Crystal  Symmetry  System  Functional  Remark  Result  experiment
HfZr$_2$SiC$_4$  P3m1, #156  -  DFT (r2SCAN)  doubtful  κ$_{ph}$ ∥ c at 300 K 11.96 W m-1 K-1  -
CdAl4P4Se  R3m  -  DFT (r2SCAN)  doubtful  κ$_{ph}$ ∥ c at 300 K 5.055 W m-1 K-1  -
AgGa$_5$Te$_8$  P-42m, #111  -  DFT (PBEsol)  doubtful  κ$_{ph}$ ∥ c at 300 K 1.388 W m-1 K-1; lattice thermal conductivity (κ$_{xx}$ + κ$_{yy}$ + κ$_{zz}$)/3 at 300 K with one isotope per element 2.478 W m-1 K-1  AgGa5Te8 (I41/a): thermal conductivity = 0.54 W/(m K) (polycrystal, 295 K, laser flash)
Mg$_3$Sb$_2$  P-3m1, #164  +1.5% axial strain in the [0001] direction  DFT (r2SCAN)  doubtful  κ$_{ph}$ ∥ c at 300 K 1.381 W m-1 K-1  Mg3Sb2 (P-3m1): thermal conductivity = 1.4 W/(m K) (300 K, lattice part, p-type, approximate)
YTlSTe  R3m, #160  -  DFT (PBEsol)  doubtful: two programs disagree under PBEsol  κ$_{ph}$ ∥ c at 300 K 0.751 W m-1 K-1  -
CuTl$_2$PS$_2$  I-4m2, #119  -  DFT (r2SCAN)  doubtful; metallic, and in good metals electrons carry most of the heat; the lattice part leaves out scattering by electrons, so may be too high  κ$_{ph}$ ∥ c at 300 K 2.929 W m-1 K-1  -
MgBr$_2$  R-3m, #166  -  rev-vdW-DF2  doubtful  κ$_{ph}$ ∥ c at 300 K 0.887 W m-1 K-1  -
BSe  R-3m, #166  under biaxial strain of +1.6% in the (0001) plane  rev-vdW-DF2  doubtful: two programs disagree under rev-vdW-DF2  κ$_{ph}$ ∥ c at 300 K 3.135 W m-1 K-1  -
CsMgAs  P4/nmm, #129  -  DFT (PBEsol)  doubtful: two programs disagree under PBEsol  κ$_{ph}$ ∥ c at 300 K 0.718 W m-1 K-1  -
2H-WSe$_2$  -  +4.5% shear, axes [11-20] and [0001]  r2SCAN+D3(BJ)  doubtful: two programs disagree under rVV10  κ$_{ph}$ ∥ c at 300 K 2.016 W m-1 K-1  unstrained WSe2 (P63/mmc): thermal conductivity = 2 W/(m K) (along c, bulk)
KAlSi  P6$_3$/mmc, #194  -  DFT (PBEsol)  doubtful: two programs disagree under PBEsol  κ$_{ph}$ ∥ c at 300 K 2.194 W m-1 K-1  -
Y$_2$O$_2$Te  I4/mmm, #139  at 2.5 GPa  DFT (r2SCAN)  doubtful  κ$_{ph}$ ∥ c at 300 K 3.197 W m-1 K-1  -